Calculated properties

With HSE, we obtain for a (11-20)-oriented surface of CuBiS2 (space group R-3m, No. 166) (8.3 Å film) a theoretical minimum direct energy gap of 2.467 eV. When bulk CuBiS2 (Pnma) is measured, the band gap is 1.65 eV. Calculations on a (1 1 0)-oriented surface of monoclinic wolframite scandium orthoniobate (3.7 Å film) with HSE12s yield a theoretical minimum direct energy gap of 5.229 eV. Measurements on bulk ScNbO4 (monoclinic wolframite-type, P2/c) find a band gap of 4.8 eV (powder, UV-vis diffuse reflectance). Calculations on a (110) surface slab of TiNiGe (about 8 Å thick (on the ordered crystal's own axes), with Si for the outermost Ge) with optB86b-vdW (remark: doubtful: the gap is so narrow that the bands may be crossed or inverted) yield a theoretical minimum direct energy gap of 0.123 eV. With HSE, we obtain for Cs2TlAs (space group P21/m) a theoretical minimum direct energy gap of 0.473 eV. Calculations on a (0 1 0)-oriented surface of ordered Ga0.5Al0.5As0.25Sb0.75 (space group Cm, No. 8) (10.7 Å film) with HSE yield a theoretical minimum direct energy gap of 1.415 eV. With HSE, we obtain for a (010) surface slab of ordered GaP0.5As0.5 (about 14 Å thick ({11-20} on the underlying hexagonal axes), with N for the outermost As) a theoretical minimum direct energy gap of 0.955 eV. Calculations on ZnP2 (space group Pna21) with HISS yield a theoretical minimum direct energy gap of 2.879 eV. In experiments on ZnP2 (P43212), the smallest direct gap is 2.46 eV (at an unstated temperature). With r²SCAN+D4, we obtain for a (0 1 0)-oriented surface of LaPTe (space group Pnma, No. 62) (8.0 Å film) a theoretical minimum direct energy gap of 0.291 eV. Calculations on a (11-20)-oriented surface of strontium titanium trioxide (SrTiO3) (space group R-3, No. 148) (5.4 Å film) with HISS yield a theoretical minimum direct energy gap of 5.972 eV. In experiments on bulk SrTiO3 (cubic perovskite, Pm-3m), the smallest direct gap is 3.77 eV (single crystal, 300 K, spectroscopic ellipsometry). With HSE, we obtain for a (11-20)-oriented surface of KHBr2 (space group P63/mmc, No. 194) (7.7 Å film) a theoretical minimum direct energy gap of 5.447 eV. With HSE06+D3, we obtain for an ultrathin sheet of cadmium diiodide (CdI2) (space group R-3m, No. 166) (3 layers) a theoretical minimum direct energy gap of 3.541 eV. Experiment gives CdI2 (P63mc) a smallest direct gap of 3.8 eV (at an unstated temperature, by optical reflectivity, on a single crystal). With HISS, we obtain for the (100) surface of BeZn3Te4 (space group I-42m) (6.0 Å film) a theoretical minimum direct energy gap of 1.461 eV. With HSE, we obtain for magnesium telluride (MgTe) (space group Pmmn, No. 59) a theoretical minimum direct energy gap of 3.193 eV. When MgTe (F-43m) is measured, the band gap is 3.6 eV. With HSE, we obtain for the (100) surface of Zn5SSe2Te2 (space group I-4m2) (4.1 Å film) a theoretical minimum direct energy gap of 2.673 eV. Calculations on the (110) surface of TaN (space group I41md) (9.2 Å film) with HSE yield a theoretical minimum direct energy gap of 0.887 eV. With vdW-DF3-opt2, we obtain for ordered Ga0.4Al0.6As (space group Cm, No. 8) a theoretical minimum direct energy gap of 1.151 eV.